DFT results

Crystal & Space group & Case & Functional & Remark & Result & observed \\
\hline
1T-stannic selenide & - & two-dimensional crystal, 2-layer & PBE+D3(BJ) & - & average distance from each atom to its closest neighbor 2.729 Å; out-of-plane distance between the outermost atoms 9.188 Å; average interlayer spacing 5.993 Å & - \\
monoclinic Cd4MgZn3Se3Te5 & Pm, No. 6 & - & DFT-r2SCAN & - & harmonic average of the effective mass of holes over crystal directions 0.271 m_e; ΔE_mix vs. Pm Cd4Zn4Se3Te5 and Pm Cd4Mg4Se3Te5 -1.572 meV/atom & - \\
SnSiO4 & Cmmm & - & PBE+D3 & - & calculated E_gap 1.4 eV & - \\
InGaSe2 & - & substitutional Pb impurity at the In site in a sheet, substituted fraction x = 1/8 & PBEsol+D3 & doubtful & E_vac − E_VBM 4.6 eV & - \\
triclinic In2AlGaS6 & P1, No. 1 & - & PET-OMAD-S (machine-learned potential) & - & G_Hill 17.42 GPa; Young's modulus E in the Hill approximation 42.80 GPa; maximum zone-centre phonon frequency ω_max of the modelled cell 485.9 cm^-1; ΔE_mix vs. Cc InGaS3 and Cc InAlS3 0.249 meV/atom; Poisson's ratio (Hill) 0.229; speed of sound (longitudinal, polycrystalline) 3.697 km/s & - \\
Na2NiO2 & C2/m & Cu substituting for Ni, 1 in 7 & BLYP & - & calculated highest occupied to lowest unoccupied eigenvalue gap 0.232 eV & - \\
trigonal HfNbSnS6 & P3m1, No. 156 & substitutional Ti impurity at the Hf site, substituted fraction x = 1/4 & r2SCAN+D3(BJ) & - & a 3.540 Å; length of lattice vector c 17.63 Å; doped-site bond distance d_avg, averaged over the 6 nearest neighbours 2.446 Å; lattice volume change on a per-atom basis -1.285 % & - \\
rhombohedral MgZnO2 & R-3m, No. 166 & (11-20) surface, t_film = 8.9 Å & TPSS & - & calculated minimum direct energy gap 1.358 eV & MgZnO2 (alloy, P63mc): band gap 4.5 eV (film) \\
tetragonal Zr2GeSiO8 & I-4, No. 82 & - & SevenNet-l3i5 (machine-learned potential) & - & average volume per atom 10 A^3/atom & - \\
orthorhombic Zr3Hf3N8 & Imm2, No. 44 & neutral vacant Hf site (6-fold site), supercell size: 28 atoms, reference: pure elements & DFT-r2SCAN & doubtful & energy of formation 12.0 eV & - \\
trirutile lithium hexafluorotitanate & - & (001) surface, t_film = 4.5 Å & DFT-PBEsol & - & calculated minimum direct energy gap 4.936 eV & - \\
wurtzite aluminium nitride & P63mc, No. 186 & neutral vacant N site, 36-site supercell & DFT (LDA) & doubtful: the moment doesn't fit the electron count, so bands are partly filled on this k-mesh & net spin magnetisation per cell 0.554 μB; maximum spin magnetic moment on a single atom 0.019 μB & - \\